First-principles data

MgHg₂ intermetallic in No. 164; r2SCAN+U+rVV10; density: 10.74 g/cm³; energy above competing phases: 36 meV/atom; states at Fermi level: 0.35 per eV per atom
sodium tin phosphide (NaSnP) in No. 166, (0001) slab; r2SCAN+rVV10; ionization potential: 1.9 eV
bismuth iron oxide (BiFeO₃) in No. 148; r2SCAN+U+rVV10; bulk modulus: 51 GPa [experiment: BiFeO3 (R3c): bulk modulus 100 GPa (powder, synchrotron XRD in a diamond anvil cell at room temperature)]
cobalt copper germanide (CoCu₄Ge) in No. 11, non-spin-polarized; DFT (r2SCAN); density: 9.20 g/cm³; cohesive energy: 3.96 eV/atom; states at Fermi level: 0.483 per eV per atom
ordered CoAs₀.₅P₁.₅ in No. 4; hybrid DFT (HSE06); theoretical band gap: 0.8 eV
tantalum aluminum carbide (Ta₃Al₂C₂) in No. 166; DFT (r2SCAN); shear modulus: 112 GPa; Young's modulus: 281 GPa
scandium aluminum oxide (ScAl₇O₁₂) in No. 7, (100) slab; DFT (r2SCAN); surface energy: 1.7 J/m2
palladium scandium gallium oxide (Pd₂Sc₂₃Ga₇O₄₈) in No. 1, pH: 7; a Pourbaix diagram (r2SCAN, with tabulated energies of ions and oxides); driving force to decompose in water at pH 7 and 1.23 V: 0.03 eV per atom; share of its atoms other than O and H that dissolve or leave as gas at pH 7 and 1.23 V: 0.00 %; volume of the solids with oxygen that it turns into at pH 7 and 1.23 V, over its own: 1.0